PBEsol on HSE06 bands + spin-orbit coupling run on beta-beryllia, under uniaxial strain of +1% in the [001] direction finished: mean mobility of electrons over crystal directions at room temperature = 432.1 cm²/Vs, electron mobility μ_e in the loading direction at room temperature = 489.1 cm²/Vs, mean electron mobility transverse to the applied stress at room temperature = 403.7 cm²/Vs
HSE06+D3(BJ) run on PoSe2 (C2/m) finished: ΔH_f = -0.06 eV/atom
GFN1-xTB (tight binding) run on wurtzite gallium(III) nitride, -1% (10-10) biaxial strain finished: average volume per atom = 12.8 A^3/atom; vs expt.: unstrained GaN (P63mc): volume 11.52 Å³/atom (diffraction)
PBEsol run on NbCoNiAl (F-43m), +2% uniaxial strain along [111] finished: magnetization M = 0.00 μ_B/atom